Calculated properties

hcp Ti (at 12 GPa) was studied in GFN1-xTB (tight binding), where its lowest optical phonon at the zone centre (negative if imaginary) equals 157.8 cm⁻¹.

Within MACE-MPA-0 (machine-learned potential), Au2InSn [P-6m2] (remark: without LO-TO splitting) is found to have a top optical phonon of 145 cm⁻¹.

Within rSCAN, Zn2SeO [P-4m2] (remark: doubtful: it includes the strain energy of another functional's geometry) is found to have an energy of mixing from ZnSe and ZnO in the F-43m structure of 176.1 meV/atom.

zinc-blende BP [F-43m] was studied in PBE+D3(BJ), where its mean electron mass equals 0.30 electron masses. Experiment gives BP (F-43m) an electron mass of 0.67 m_e (zincblende, 300 K).

Within DFT (r2SCAN), BeSnS2 [P-4m2] is found to have an energy of formation of -0.49 eV per atom.

Within PET-OMat-S (machine-learned potential), LiGa2Sn [Fm-3m] is found to have a volume of 21.1 Å³ per atom.

VSe [P63/mmc] (on the lattice of VP) was studied in DFT-PBEsol, where its resistivity times mean free path, ρλ (in the basal plane) equals 11.23 10⁻¹⁶ Ω m² and its resistivity times mean free path, ρλ (along c) equals 6.617 10⁻¹⁶ Ω m².

θ-TaN (+2.25% uniaxial strain along [1-100], other dimensions held) was studied in LDA (VWN), where its density of states within about 0.2 eV of the Fermi level equals 0.036 states/eV per atom.

CdZn2Se3 [I-4m2] was studied in DFT (LDA), where its volume equals 23.2 Å³ per atom.

Within DFT-PBE, TaVN2 [P-6m2] is found to have an energy of formation of -1.35 eV per atom.

Within DFT-PBEsol, TiTa2VC4 [P4/mmm] is found to have a volume of 10.2 Å³ per atom.

Cs2PbCl6 [Fm-3m] was studied in PET-MAD-S 1.6+D3(BJ) (machine-learned potential), where its volume equals 31.3 Å³ per atom. In experiments on it, the volume is 31.38 Å³/atom (diffraction).